Simulation summary

With LDA, we obtain for CaSe (calcium selenide) (Fm-3m) (at the lattice parameters of PbSe) (remark: without LO-TO splitting) a maximum zone-center phonon frequency (no LO-TO splitting) of 145 cm-1. In experiments on unstrained CaSe (Fm-3m), the highest zone-centre phonon is 168 cm⁻¹ (single crystal, infrared reflection).
Calculations on K3As5O9 (P31m) with MACE-MPA-0 (machine-learned potential) (remark: without LO-TO splitting) yield a maximum zone-center phonon frequency (no LO-TO splitting) of 819 cm-1.
Calculations on PtCo3CuAl3 (P4mm) with PET-OMat-S (machine-learned potential) (remark: without LO-TO splitting) yield a maximum zone-center phonon frequency (no LO-TO splitting) of 382 cm-1.
Calculations on TiSi (Cmmm) (+2.25% shear strain between [010] and [001]) with PET-OMAD-S (machine-learned potential) (remark: without LO-TO splitting) yield a maximum zone-center phonon frequency (no LO-TO splitting) of 369 cm-1.
Calculations on Ca3NF3 (Pm-3m) with PET-MAD-S 1.6 (machine-learned potential) (remark: without LO-TO splitting) yield a maximum zone-center phonon frequency (no LO-TO splitting) of 378 cm-1.
Calculations on CdHgMg2Se4 (Pmm2) (under +3% shear between [010] and [100]) with GGA-PBE (remark: without LO-TO splitting) yield a maximum zone-center phonon frequency (no LO-TO splitting) of 269 cm-1.
Calculations on HfNb7N8 (Pmmm) with PET-OMAD-S (machine-learned potential) (remark: without LO-TO splitting) yield a maximum zone-center phonon frequency (no LO-TO splitting) of 617 cm-1.
Calculations on MgLu2Al (Fm-3m) with PW91 (remark: without LO-TO splitting) yield a maximum zone-center phonon frequency (no LO-TO splitting) of 241 cm-1.
With GGA-PBE, we obtain for NaInO2 (sodium indate) (R-3m) (+2.4% isotropic strain within the (0001) plane) (remark: without LO-TO splitting) a maximum zone-center phonon frequency (no LO-TO splitting) of 440 cm-1.
With r²SCAN, we obtain for In2AsSb (P-4m2) (at 4.5 GPa) (remark: without LO-TO splitting) a maximum zone-center phonon frequency (no LO-TO splitting) of 223 cm-1.
Calculations on BiNbO4 (bismuth niobate) (Cmmm) with SevenNet-0 (machine-learned potential) (remark: without LO-TO splitting) yield a maximum zone-center phonon frequency (no LO-TO splitting) of 702 cm-1. Experimentally, BiNbO4 (Pnna) has a highest zone-centre phonon of 894 cm⁻¹ (powder, Raman scattering at room temperature).
Calculations on MnPdTi2O6 (R3) with PET-OMat-S (machine-learned potential) (remark: without LO-TO splitting) yield a maximum zone-center phonon frequency (no LO-TO splitting) of 646 cm-1.